scheelite LiYF4: theory against experiment

C12
- calculated, r2SCAN+rVV10: 60.5 GPa
- calculated, BLYP: 47 GPa
- calculated, r2SCAN0: 59.4 GPa
- calculated, B3LYP: 52.6 GPa
- calculated, PBE0: 54.1 GPa
- calculated, revPBE: 42.5 GPa
- calculated, LDA: 65.7 GPa
- calculated, rev-vdW-DF2: 55.8 GPa
- calculated, r²SCAN: 57.2 GPa
- calculated, SCAN: 55.9 GPa
- calculated, PBE: 49.3 GPa
- calculated, vdW-DF2: 50 GPa
- calculated, PBEsol: 54.5 GPa
- calculated, HSE06: 53.9 GPa
- expt.: 60.9 GPa (tetragonal, single crystal, 298 K)

Volume
- calculated, SevenNet-l3i5+D3(BJ) (machine-learned potential): 12.18 Å³/atom
- calculated, r2SCAN+D4: 11.82 Å³/atom
- calculated, HSE06: 11.99 Å³/atom
- calculated, PBE0: 11.98 Å³/atom
- calculated, PBE: 12.33 Å³/atom
- calculated, HSEsol: 11.65 Å³/atom
- calculated, r2SCAN+rVV10: 11.75 Å³/atom
- calculated, MS2: 11.9 Å³/atom
- calculated, r²SCAN: 11.89 Å³/atom
- calculated, LDA: 11.26 Å³/atom
- calculated, revPBE+D3: 12.23 Å³/atom
- calculated, WC: 11.98 Å³/atom
- calculated, PBEsol: 11.84 Å³/atom
- calculated, RPBE: 12.93 Å³/atom
- expt.: 11.93 Å³/atom (diffraction)

Melting point
- calculated, PET-MAD, by thermodynamic integration, by a universal potential: 1068 K
- expt.: 825 °C, or 1098 K (tetragonal)